Calculated properties

We ran DFT-PBEsol on orthorhombic SnLa₂O₅ [Pbam] and found that its E_f is -2.83 eV atom⁻¹.
When a neutral O vacancy in RaFeTeO6 [P312] (27-atom cell, from the pure elements) is calculated with SOGGA11 (remark: doubtful: it includes the strain energy of another functional's geometry), the defect formation energy is 2.44 eV.
When the (112̄0) face of hexagonal Al₂AgPtTi₂ [P6̄m2] (8.8 Å slab) is calculated with DFT (LDA), the WF is 4.89 eV.
We ran DFT-r2SCAN on trigonal Sn₂V₂NbS₁₀ [P3̄m1] and found that its DOS near EF (about ±0.4 eV) is 0.399 states/eV per atom, its spin polarization near the Fermi level is 67.63 % and its largest single-site spin moment (m_max) is 1.266 μ_B.
Experimentally, NbBiO4 (P-1) has an optical gap of 3.36 eV (at an unstated temperature, by diffuse reflectance, on a polycrystal). When the (010) face of monoclinic NbBiO₄ [C2/c] (11.2 Å slab) is calculated with DFT (LDA), the computed Eg^dir is 2.765 eV.
When the (110) face of cubic AlZnAgSc [F4̄3m] (6.8 Å slab) is calculated with DFT-HSE06, the WF is 4.15 eV.
We ran r²SCAN+rVV10 on F substituting for O in CsRb2IrO4 [I-4m2] (1 in 16) and found that its computed largest energy gap near the Fermi level is 0.252 eV and its computed gap between the highest occupied and lowest unoccupied levels is 0.051 eV.
We ran DFT-HSE06 on the (101̄0) face of hexagonal Cr₂Mo [P6₃/mmc] (4.1 Å slab) (remark: doubtful: it includes the strain energy of another functional's geometry) and found that its γ_surf is 3.25 J/m^2.
When monoclinic ordered GeS₀.₁₂₅Se₀.₃₇₅Te₀.₅ [Pm] is calculated with DFT-HSE06, the computed largest energy gap near the Fermi level is 0.833 eV and the computed gap between the highest occupied and lowest unoccupied levels is 0.833 eV.
We ran DFT-PBEsol on the (001) face of orthorhombic CoIr₆Ru₅ [Immm] (17.0 Å slab) and found that its net magnetic moment μ is 0.03 Bohr magnetons per atom.
When tetragonal Mo₂LaSi₂C [P4/mmm] is calculated with DFT-r2SCAN, the DOS near EF (about ±0.4 eV) is 0.470 states/eV per atom.
We ran DFT-r2SCAN on SrCa3Pt [Pm-3m] and found that its a is 5.714 Å.
We ran DFT-HSE06 on a (100) film of SrIr2Si2 (about 8 Å thick (on the ordered crystal's own axes), with Ni for the outermost Ir) and found that its computed band gap is 0.00 eV.
When the (0001) face of rhombohedral CuAg₈ [R3̄] (20.8 Å slab) is calculated with PET-MAD-S 1.6 (machine-learned potential), the γ_surf is 0.91 J/m^2.
We ran SCAN+rVV10 on a neutral C vacancy in Al2C [P63/mmc] (54-atom cell, C-rich) (remark: doubtful: it includes the strain energy of another functional's geometry) and found that its defect formation energy is 2.39 eV.
We ran DFT-PBEsol on trigonal AgCo₃Ir₂ [P3m1] and found that its DOS near EF (about ±0.2 eV) is 1.121 states/eV per atom, its spin polarization near the Fermi level is -9.30 %, its isotropic shear modulus μ (Hill approximation) is 97.61 GPa, its aggregate Young's modulus Y (VRH) is 256.9 GPa, its elastic stiffness constant C11 is 438.5 GPa and its elastic stiffness constant C12 is 190.7 GPa.
When the As_Zn defect in orthorhombic ZnGeO₃ [Pnma] (on 1 of 8 sublattice sites) is calculated with DFT-r2SCAN, the computed largest energy gap near the Fermi level is 1.879 eV and the computed gap between the highest occupied and lowest unoccupied levels is 0.000 eV.
When the neutral Nb_Pt defect (next to 3 Nb and 9 Pt) in monoclinic Pt₇Nb [C2/m] (platinum-rich, 32 atoms/cell) is calculated with DFT-HSE06 (remark: doubtful: it includes the strain energy of another functional's geometry), the defect formation energy is 2.71 eV.
When tetragonal AlRh₂Ta [P4/mmm] is calculated with PET-OMAD-S (machine-learned potential), the lowest zone-center optical phonon frequency (negative if imaginary) is 126.2 1/cm.
We ran PET-OMAD-S (machine-learned potential) on tetragonal ZrSc₄ [I4/m] and found that its bulk modulus B is 58 GPa.
When the C_P defect (site 3 of 4) in trigonal AlGa₂P₂As [P3m1] (on 1 of 12 sublattice sites) is calculated with PET-OMAD-S (machine-learned potential), the substitutional energy is 2.68 eV.
In experiments on NbLiO3 (R3c), the shear modulus is 68 GPa, the Young's modulus is 170 GPa, the C11 is 203 GPa (single crystal), the C12 is 54.89 GPa (296 K, ultrasonic velocities), the C13 is 74.9 GPa (single crystal, congruent composition) and the C33 is 242 GPa (single crystal, 298 K). We ran SevenNet-0+D3(BJ) (machine-learned potential) on ferroelectric NbLiO₃ and found that its isotropic shear modulus μ (Hill approximation) is 50.46 GPa, its aggregate Young's modulus Y (VRH) is 130.3 GPa, its elastic stiffness constant C11 is 171.4 GPa, its elastic stiffness constant C12 is 65.95 GPa, its elastic stiffness constant C13 is 67.30 GPa and its elastic stiffness constant C33 is 193.5 GPa.
We ran DFT-HSE06 on the Zn_Li defect (10-fold site) in tetragonal Li₄OBr₂ [I4/mmm] (on 1 of 36 sublattice sites) and found that its computed largest energy gap near the Fermi level is 3.879 eV, its computed gap between the highest occupied and lowest unoccupied levels is 0.944 eV, its net μ_spin per cell is 1 μ_B and its largest single-site spin moment (m_max) is 0.190 μ_B.
When WVO4 [Pbcn] is calculated with MS1 (remark: not the ground state), the computed band gap is 0.00 eV.